First-principles data

[PBEsol] cesium hydride (Pm-3m), +3% biaxial strain in the (111) plane, other dimensions held: static dielectric constant = 17.2
[HSE06+D3] F6H8P2Ti (P-3m1) (remark: doubtful): electron effective mass = 4.99 electron masses
[PBEsol] LaLuO3 (Pnma), -1.2% biaxial strain in the (100) plane: volume = 14.2 Å³ per atom
[LDA] C3Ge5 (P-43m): volume = 14.3 Å³ per atom
[PBEsol+DMFT] MnCo2Ge (Fm-3m), -0.8% biaxial strain in the (001) plane: calculated band gap = 0.00 eV; vs lab value: unstrained MnCo2Ge (L21 Heusler, Fm-3m): band gap = 0 eV (metallic, no gap)
[PBEsol] HfMg3Pd6Ti2 (Cmmm): volume = 16.1 Å³ per atom
[r²SCAN+SOC] MgZnSn (P63/mmc): density of states within about 0.2 eV of the Fermi level = 0.314 states/eV per atom
[SOGGA11] Al3As2Sb (P31m): electron effective mass = 0.13 electron masses
[rev-vdW-DF2] GeSb2 (Pbam): density of states within about 0.4 eV of the Fermi level = 0.135 states/eV per atom
[PBEsol] AgAuNi8Sn2 (P3m1): volume = 12.9 Å³ per atom
[G0W0+BSE] Ca3Ga2O6 (I4/mmm): binding energy of the lowest direct exciton = 0.606 eV, reflectance at 589 nm = 11.13 %, refractive index at 589 nm = 2.001
[DD-RSH-CAM] BrClFH3Pb (Pnma), at 2 GPa: calculated smallest direct gap = 5.237 eV
[MVS] Co6PtGe4 (P3m1): magnetic moment = 0.63 μB per atom
[PBEsol+D3(BJ)] H2ILa (R-3m): volume = 19.1 Å³ per atom
[r²SCAN] CrN6Nb5 (C2/m) (remark: not the ground state; doubtful: it includes the strain energy of another functional's geometry): formation energy = -1.09 eV per atom
[r²SCAN] CrCsO6S (P312), on the lattice of CsMoSO6: mean distance to the nearest neighbour = 1.876 Å, mean distance from the Cr site to its 6 nearest neighbours = 1.911 Å
[r²SCAN] cubic strontium nickel tungstate (Fm-3m): magnetic moment = 0.20 μB per atom
[r²SCAN] CsO8Sb2Ta (C2/m): electron effective mass = 0.90 electron masses
[PBEsol] CuBi2S3F (P21/m): volume = 19.6 Å³ per atom
[G0W0+BSE] Cl2I2K2Mg (I4/mmm), at 1 GPa: reflectance at 589 nm = 9.117 %, refractive index at 589 nm = 1.865
[r²SCAN-L] Al7InN2P6 (Pmm2), -2.4% uniaxial strain along [010]: volume = 17.8 Å³ per atom
[LDA] CdCu (P4/mmm): calculated band gap = 0.00 eV
[LDA] Cd3HgS4 (Amm2), -1.5% biaxial strain in the (010) plane: volume = 24.7 Å³ per atom
[r²SCAN] Cd2Cl12Ir2KRb (C2), +2% uniaxial strain along [100]: longest distance from Rb to its first shell of neighbours = 3.291 Å